First-principles data

## Mo₄SSe₄Te₃ (P3m1), +3% equibiaxial strain in (0001)
PBE+D3(BJ) results
volume: 22 Å3/atom

## Si₇Ge₄Sn₃ (Cm), +3.6% equibiaxial strain in (010)
PBE results
volume: 26 Å3/atom

## Pt₂AgCuAl₁₂ (P3m1), at a pressure of 20 GPa
r²SCAN results
volume: 14 Å3/atom

## antifluorite Mg₂Pb, -0.75% equibiaxial strain in (001)
PBEsol results
volume: 27 Å3/atom
measured: unstrained Mg2Pb (Fm-3m): volume 26.62 Å³/atom (diffraction)

## Na₂PdC₂ (P3̄m1), -1% equibiaxial strain in (0001)
PBE results
volume: 18 Å3/atom

## Mg₆AuAg (P4/mmm), P4/mmm-ordered, unlike-pair fraction 33%
EAM (force field) results
volume: 21 Å3/atom

## Li3Ni4ZnO8 (R-3m)
PBE+U results
volume: 9 Å3/atom

## PdCo (R3̄m), -1.5% equibiaxial strain in (0001)
MACE-MPA-0 (machine-learned potential) results
remark: not the ground state
volume: 13 Å3/atom

## SnSi3C2Ge2 (Cm)
SevenNet-l3i5 (machine-learned potential) results
remark: doubtful: it relaxed to a cell whose proportions differ from the given one's by over 8%
volume: 17 Å3/atom

## CdZnS₂ (P3m1), -3% equibiaxial strain in (0001)
PET-OMat-S (machine-learned potential) results
volume: 22 Å3/atom

## Ag2S (Cmcm), -1% biaxial strain in the (001) plane
RPBE results
volume: 23 Å3/atom
measured: unstrained Ag2S (P21/c): volume 18.90 Å³/atom (diffraction)

## CoNi2B3 (Cmcm)
PET-OMat-S (machine-learned potential) results
volume: 8 Å3/atom